First-principles data

HSE06 run on tetragonal strontium hafnium oxide finished: calculated minimum vertical gap between the valence and conduction bands = 5.79 eV, calculated band gap in the presence of spin-orbit coupling = 5.64 eV, density ρ = 7.62 g/cm^3, formation energy ΔE_cp relative to the most competing phases = 8 meV per atom; vs measured: SrHfO3 (Pnma): band gap 6.1 eV (film, spectroscopic ellipsometry); SrHfO3 (cubic perovskite, Pm-3m): band gap 6.1 eV; SrHfO3 (perovskite): density 7.74 g/cm³ (from unit-cell volume)
HSE06 (on a learned potential's structures, which DFT didn't relax again where its forces were small, with any size correction from that potential's own relaxations, and in HSEsol's lattice) run on Lu2Sn2O7 in Fd-3m, ion: Cu, by: interstitial, directions: 1 finished: E_m (Cu_i, lowest-barrier path, HSE06) = 1.77 eV